Computed values

Crystal & Space group & Case & Theory & Remark & top zone-centre optical mode [cm^-1] & experiment \\
\hline
ordered Mg₀.₇₅Hg₀.₂₅Te & Pm, No. 6 & on the lattice of Cd3HgTe4 & r2SCAN meta-GGA & without LO-TO splitting & 258 & - \\
AgAlSe₂O₈ & C2/m, No. 12 & - & r2SCAN meta-GGA & without LO-TO splitting & 971 & - \\
La₂PtCu & Amm2, No. 38 & -2.4% biaxial strain in the (100) plane & r2SCAN meta-GGA & without LO-TO splitting & 138 & - \\
CrAsSiO & P4/nmm, No. 129 & - & GGA-PBEsol & without LO-TO splitting & 493 & - \\
BiCuO₄ & Cmmm, No. 65 & +1% biaxial strain in the (001) plane, other dimensions held & r2SCAN meta-GGA & without LO-TO splitting & 580 & - \\
KAg₃ZrSe₄ & P4̄3m, No. 215 & - & GAM & without LO-TO splitting & 248 & - \\
KLuRuH₆ & F4̄3m, No. 216 & - & r2SCAN+D3(BJ)-ATM & without LO-TO splitting & 1844 & - \\
ordered InAl₀.₅Ga₀.₅Se₃ & P1, No. 1 & at 8 GPa & r2SCAN meta-GGA & without LO-TO splitting & 439 & - \\
PbGe₃Si & Imm2, No. 44 & +1.5% uniaxial strain along [010] & GGA-PBEsol & without LO-TO splitting & 418 & - \\
1T-PdSe₂ & P3̄m1, No. 164 & - & PET-MAD-S 1.6 (machine-learned potential) & without LO-TO splitting & 227 & PdSe2 (orthorhombic puckered pentagonal layered, Pbca): highest zone-centre phonon = 271.5 cm⁻¹ (300 K, Raman) \\
MgLa₂N₂ & I4/mmm, No. 139 & - & GGA-PBEsol & without LO-TO splitting & 404 & - \\
EuZn₃In & I4mm, No. 107 & - & HSE06 hybrid DFT & without LO-TO splitting & 166 & - \\
Ag6As2O6SeS & R3 & - & GGA-PBEsol & without LO-TO splitting & 1009 & - \\
Hf₄BN₃ & Pm3̄m, No. 221 & - & r2SCAN meta-GGA & without LO-TO splitting & 624 & - \\
TaS2 & R-3m & - & vdW-DF-cx & without LO-TO splitting & 375 & TaS2 (2H, P63/mmc): highest zone-centre phonon = 400 cm⁻¹ (Raman spectroscopy) \\
Sr₂CuInO₃Se & P4/nmm, No. 129 & on the lattice of Sr2CuInO3S & r2SCAN meta-GGA & without LO-TO splitting & 663 & - \\
HfZrTiTeS₅ & P1, No. 1 & - & r2SCAN+D3(BJ) & without LO-TO splitting & 329 & - \\
Rb₃Al₂GaBi₃H₃ & R3, No. 146 & +3% uniaxial strain along [1-100] & GGA-PBEsol & without LO-TO splitting & 1552 & - \\
Al₄GeO₈ & C2/m, No. 12 & - & r2SCAN meta-GGA & without LO-TO splitting & 910 & - \\
cristobalite-type GeO₂ & P4₁2₁2, No. 92 & - & GGA-PBEsol & without LO-TO splitting & 909 & GeO2 (rutile-type, P42/mnm): highest zone-centre phonon = 873 cm⁻¹ (300 K, micro-Raman spectroscopy) \\
α-WP₂ & - & -1.5% uniaxial strain along [100] & GGA-PBEsol & without LO-TO splitting & 508 & unstrained WP2 (C2/m): highest zone-centre phonon = 508 cm⁻¹ (single crystal, Raman scattering) \\
CaMgGe₃ & Pmn2₁, No. 31 & - & PET-MAD-S 1.6 (machine-learned potential) & without LO-TO splitting & 317 & - \\
In₄AlGaP₂As₄ & Cm, No. 8 & -0.75% biaxial strain in the (001) plane & HSE06 hybrid DFT & without LO-TO splitting & 364 & - \\
LiLu₂O₃H & Immm, No. 71 & on the lattice of LiLa2O3H & r2SCAN meta-GGA & without LO-TO splitting & 1402 & - \\